According to GGA-PBEsol, WRu in Pmma, no. 51 (on the lattice of WPt) (remark: without LO-TO splitting) has a maximum zone-center phonon frequency (no LO-TO splitting) of 173 1/cm.
According to r2SCAN+rVV10, Sn3Se4Te2 in P-3m1, no. 164 has a density of electronic states g(E) within roughly 0.2 eV on either side of the Fermi level of 0.163 states/eV per atom.
According to PET-MAD-S 1.6 (machine-learned potential), CdZn5S4Se2 in P3m1, no. 156 has a lowest Γ-point phonon frequency excluding acoustic modes (imaginary reported as negative) of 28.16 1/cm.
According to PET-OMat-S (machine-learned potential), TiNbMo4 in P-3m1, no. 164 (remark: without LO-TO splitting) has a maximum zone-center phonon frequency (no LO-TO splitting) of 291 1/cm.
According to vdW-DF-cx, Ba2Lu2O5 in P4/mmm, no. 123 (at 8 GPa) has an average volume per atom of 15.9 Å^3/atom.
According to HSE, Li2InAlSeS3 in P1, no. 1 (+1.6% biaxial strain in the (001) plane) (remark: without LO-TO splitting) has a maximum zone-center phonon frequency (no LO-TO splitting) of 432 1/cm.
According to HSE, In5GaAl2O12 in P1, no. 1 has a theoretical lowest direct band-gap energy E_dir of 3.634 eV.
At the r²SCAN level, Mg2Pd3Sn in P-3m1, no. 164 shows an average volume per atom of 16.4 Å^3/atom.
At the PET-OMAD-S (machine-learned potential) level, Pb2Zn2Se3Te in Pm, no. 6 shows a B_0 of 40 GPa.
At the r²SCAN level, CaCd2Zn2Te5 in R3m, no. 160 (+1.5% uniaxial strain along [0001]) shows a lowest Γ-point phonon frequency excluding acoustic modes (imaginary reported as negative) of 13.21 1/cm.
According to SevenNet-0 (machine-learned potential), LiTeF6 in Fm-3m, no. 225 (remark: without LO-TO splitting) has a maximum zone-center phonon frequency (no LO-TO splitting) of 527 1/cm.
At the MACE-MPA-0+D3(BJ) (machine-learned potential) level, ε-indium monoselenide (+0.5% uniaxial strain along [11-20]) (remark: without LO-TO splitting) shows a maximum zone-center phonon frequency (no LO-TO splitting) of 222 1/cm. Experiment gives unstrained InSe (P-6m2) a highest zone-centre phonon of 226 cm⁻¹ (Raman scattering).
At the r²SCAN level, Li2CdI4 in P-42m shows a directionally averaged hole effective mass (harmonic mean) of 0.918 m_0.
At the r²SCAN level, MoSi2-type FeAl2 in I4/mmm shows an average volume per atom of 12.4 Å^3/atom.
At the HSE level, Mo2NiGa in F-43m, no. 216 shows an average volume per atom of 14.1 Å^3/atom.
According to r²SCAN, Pb2SnZnS4 in Pm, no. 6 has an E_form of -0.60 eV per atom.